Task: estimate the CHGNet 0.3.0 (machine-learned potential) result for L10 NiFe in P4/mmm, tetragonal (-1% (001) biaxial strain).
Answer: V/N 11.1 Å3/atom
In the lab, unstrained NiFe (P4/mmm) shows a volume of 11.49 Å³/atom (diffraction).

Q: What does DFT (LDA) give for CuZnO2 in P-4m2 (remark: without LO-TO splitting)?
A: The highest Γ-point phonon frequency is 539 cm⁻¹.

Q: What does DFT (PBEsol) give for TaNbC in P3m1, trigonal?
A: The formation energy per atom is -0.61 eV per atom.

Task: estimate the DFT (PBEsol) result for HfGeSi4N8 in I-4, tetragonal (uniaxially strained by +0.5% along [001]).
Answer: lattice constant a 6.727 Å, unit-cell parameter c 6.632 Å, theoretical density 5.262 g/cm3, mean nearest-neighbor separation 1.768 Å, d_min(Hf–first shell) 1.997 Å and longest Hf–neighbour distance in the first coordination sphere 1.997 Å

Task: estimate the r2SCAN+D3(BJ)-ATM result for Cd3MgZn2O6 in P31m (+0.5% uniaxial strain along [11-20]).
Answer: E_strained − E_unstrained 0.086 meV per atom and uniaxial stress (tension positive) 0.392 GPa

Q: What does PET-OMAD-S+D3(BJ) (machine-learned potential) give for InGaS2 in P-6m2, hexagonal?
A: The bulk modulus is 39 GPa.

Task: estimate the PET-MAD-S 1.6 (machine-learned potential) result for Sc2NF2Br in P-6m2, hexagonal (remark: without LO-TO splitting).
Answer: highest Γ-point phonon frequency 646 cm⁻¹

Q: What does DFT (PBE) give for B20 NiSi (uniaxially strained by +3% along [110])?
A: The V/N is 11.6 Å3/atom.
Measurements on unstrained NiSi (Pnma) find a volume of 12.15 Å³/atom (diffraction).

Task: estimate the GFN1-xTB (tight binding) result for B4NPAs2 in Pmm2, orthorhombic (remark: without LO-TO splitting).
Answer: highest Γ-point phonon frequency 1108 cm⁻¹

Task: estimate the DFT (PBE) result for Ga5P2As3 in R3m, rhombohedral (at the lattice parameters of In5P2As3).
Answer: mean nearest-neighbor separation 2.608 Å and average distance from the Ga site to its 4 nearest neighbors 2.640 Å

Task: estimate the DFT (PBE) result for ZrTi5N6 in C2/m, monoclinic.
Answer: lowest zone-center optical phonon frequency (negative if imaginary) 163.9 cm⁻¹

Task: estimate the DFT (PBE) result for ScInO3 in C2/m, monoclinic.
Answer: theoretical density 5.284 g/cm3, mean nearest-neighbor separation 2.070 Å, lattice constant a 12.11 Å, b lattice parameter 3.253 Å, unit-cell parameter c 6.901 Å and lattice angle β of the conventional cell 106.0 deg

Task: estimate the non-SCC DFTB (tight binding) result for β-quartz SiO2 (+0.8% (11-20) biaxial strain).
Answer: E_strained − E_unstrained 1.128 meV per atom and average of the two in-plane principal stresses (tension taken as positive) 1.740 GPa

Task: estimate the LAK result for Mg2Sb2O7 in C2/m, monoclinic.
Answer: conduction-band effective mass 0.36 m0

Task: estimate the PET-OMat-S (machine-learned potential) result for SiSn in I212121, orthorhombic.
Answer: V/N 27.6 Å3/atom

Q: What does DFT (PBEsol) give for CrCuSeTe in P3m1 (+1.6% uniaxial strain along [0001]) (remark: doubtful)?
A: The uniaxial stress (tension positive) is 0.962 GPa.